First-principles data

Crystal & Space group & System & Functional & Volume per atom [Å^3/atom] & measured \\
\hline
rhombohedral Ca₂AsCl & R3̄m & - & PET-OMAD-S (machine-learned potential) & 25.6 & - \\
fluorite-type NbH₂ & - & +1.2% uniaxial strain parallel to [001] & DFT (PBEsol) & 7.7 & unstrained NbH2 (Fm-3m): volume 7.92 Å³/atom (diffraction) \\
B1 TaC & - & - & DFT (PBEsol) & 10.9 & volume 11.04 Å³/atom (diffraction) \\
AlB2-type ScB₂ & - & under 5 GPa & PET-OMAD-S (machine-learned potential) & 9.6 & ScB2 (P6/mmm) at ambient pressure: volume 10.08 Å³/atom (diffraction) \\
zinc-blende CdTe & F4̄3m & - & Stillinger-Weber (force field) & 34.4 & volume 34.01 Å³/atom (diffraction) \\
B33 NiZr & - & - & DFT (PBE) & 16.8 & volume 16.65 Å³/atom (diffraction) \\
L12 AuAg₃ & Pm3̄m & - & DFT (PBEsol) & 16.7 & - \\
zircon-type LuPO₄ & I4₁/amd & under 12 GPa & DFT (PBE) & 11.1 & LuPO4 (I41/amd) at ambient pressure: volume 11.40 Å³/atom (diffraction) \\